Computed values

Crystal  Space group  System  Theory  Remark  Result  experiment
rutile (TiO2)  -  (101) facet, 5.0 Å film  PBE  -  ionization potential (IP) 6.96 eV  TiO2 (P42/mnm): ionisation energy = 8.2 eV ((110) face)
Al2Cu  -  (100) film, about 13 Å thick, with Ir for the outermost Cu  LDA  -  density of states N(E) averaged over approximately EF ± 0.2 eV 0.390 states/eV per atom  -
HfZr2TiO8 (hafnium zirconium titanium oxide)  P-42m  -  PBE  -  calculated widest band gap in the vicinity of the Fermi level 3.355 eV; calculated gap between the highest occupied and lowest unoccupied levels 3.355 eV  -
Rb2CdI3Cl  Immm  -  PBE+D3(BJ)  -  hole conductivity effective mass (directional harmonic mean) 1.371 m_0  -
RuPdGe2 (ruthenium palladium germanide)  P2_1  (100) facet, 4.9 Å film  PET-OMat-S (machine-learned potential)  -  surface energy per unit area 0.92 J m⁻²  -
Sn2SSe3  P-3m1  Nb incorporated on the Sn sublattice (Nb_Sn) (next to 6 Se), 8.33% Nb  r2SCAN+D3(BJ)  doubtful  net spin magnetic moment per cell 0.250 μB; largest local magnetic moment (spin contribution) 0.113 μB  -
Y6GaC2Pb  P4/mmm  -  LDA  -  D_calc 6.321 g cm⁻³; average nearest-neighbor distance 2.586 Å; lattice constant a 4.786 Å; lattice parameter c 9.569 Å; mean interatomic distance between carbon and its 6 nearest neighbouring atoms 2.394 Å  -
Cd4HgTe5 (cadmium mercury telluride)  I-4  -  Stillinger-Weber (force field)  -  VRH shear modulus G 18.73 GPa; Hill-averaged Young's modulus 49.00 GPa; elastic stiffness c11 64.64 GPa; elastic stiffness c12 30.14 GPa; elastic stiffness c13 32.90 GPa; elastic stiffness c33 61.87 GPa  -
pyrite-type NiS2(001) surface  -  11.0 Å film  PBEsol  -  average nearest-neighbor distance 2.154 Å; slab thickness d between the centres of the outermost atoms 9.625 Å; closest atom–atom distance 2.081 Å  -
Na4SrCaV8O24  P422  -  PBEsol  doubtful  hole conductivity effective mass (directional harmonic mean) 4.000 m_0  -
LiTiPO5  Pnma  neutral vacancy on the Li sublattice (V_Li), 32-atom cell, from the pure elements  LDA  -  energy of formation 5.62 eV  -
InGaSe2 (indium gallium selenide)  P-3m1  -  PBE+D3(BJ)  -  hole conductivity effective mass (directional harmonic mean) 0.143 m_0; VRH shear modulus G 16.11 GPa; Hill-averaged Young's modulus 40.61 GPa; elastic stiffness c11 74.12 GPa; elastic stiffness c12 21.77 GPa  -